DFT results

Q: What does DFT-PBEsol give for K3NaS2O8 in P-3m1 (at 7.5 GPa) (remark: doubtful)?
A: The hole mass (harmonic mean over directions) is 3.523 m_e.

Task: estimate the DFT-PBEsol result for CdZn5O6 in Cm (-0.8% uniaxial strain along [001]).
Answer: lattice constant a 12.13 Å, lattice constant b 3.291 Å, lattice constant c 7.766 Å, density 5.931 g/cm³, mean distance to the nearest neighbour 1.986 Å and shortest distance from O to its first shell of neighbours 1.948 Å

Task: estimate the DFT (LDA) result for trigonal TaReS2Se2 in P3m1.
Answer: energy of formation -0.69 eV per atom

Task: estimate the DFT-PBE result for tetragonal Pb2CrMoO8 in I-4m2 (fixed Ca2CrMoO8 cell) (remark: doubtful).
Answer: calculated band gap 1.26 eV

Task: estimate the DFT-PBEsol result for orthorhombic magnesium silicon nitride in Pna21 (+2.4% strain along [010], no Poisson relaxation) (remark: without LO-TO splitting).
Answer: top optical phonon 928 cm⁻¹
In experiments on unstrained MgSiN2 (wurtzite-derived orthorhombic, Pna21), the highest zone-centre phonon is 1026 cm⁻¹ (powder, Raman).

Task: estimate the r2SCAN+D3(BJ) result for trigonal tin dioxide (SnO2) in P-3m1.
Answer: energy of formation -1.70 eV per atom
Experimentally, SnO2 (cassiterite, P42/mnm) has a formation enthalpy of -581 kJ/mol (298 K).

Q: What does DFT-PBEsol give for orthorhombic Ni2SiAs in Pmn21 (remark: doubtful)?
A: The density of states at the Fermi level is 0.455 states/eV per atom.

Task: estimate the DFT-r2SCAN result for monoclinic HgZn3S2Se2 in Cm (uniaxial [100] strain of +1.5%).
Answer: energy relative to the unstrained cell 1.213 meV/atom and uniaxial stress, positive in tension 1.238 GPa

Q: What does rev-vdW-DF2 give for FeNbSe4 in P2/m (at 3 GPa)?
A: The lattice constant a is 5.659 Å, the lattice constant b is 3.403 Å, the lattice constant c is 5.931 Å, the density is 6.756 g/cm³ and the mean distance to the nearest neighbour is 2.445 Å.

Task: estimate the PET-OMAD-S+D3(BJ) (machine-learned potential) result for hexagonal Sr2Br3I in P-6m2 ((10-10) in-plane biaxial strain of +2.25%).
Answer: energy relative to the unstrained cell 5.486 meV/atom and mean in-plane stress, positive in tension 0.876 GPa

Q: What does MACE-MPA-0 (machine-learned potential) give for wurtzite MgSe in P63mc?
A: The volume is 27.1 Å³ per atom.

Q: What does RPBE give for monoclinic TaVO4 in P21/c (remark: without LO-TO splitting)?
A: The top optical phonon is 799 cm⁻¹.